| Crystal | Symmetry | Case | Method | Average volume per atom [A^3/atom] | observed |
|---|---|---|---|---|---|
| strontium nickel tantalum oxide (Sr2NiTaO6) | #225 | no spin | MS-PBEl | 12.3 | - |
| V2Cr2Al5 intermetallic | #71 | +2% biaxial strain in the (001) plane | PET-OMat-S (machine-learned potential) | 14.6 | - |
| A15 Ti3Ir | Pm-3n | +1% uniaxial strain along [001] | hybrid DFT (HSE06) | 15.4 | unstrained Ti3Ir (Pm-3n): volume 15.71 Å³/atom (diffraction) |
| AlB5N6 | #156 | -1.2% biaxial strain in the (10-10) plane | GFN1-xTB (tight binding) | 6.6 | - |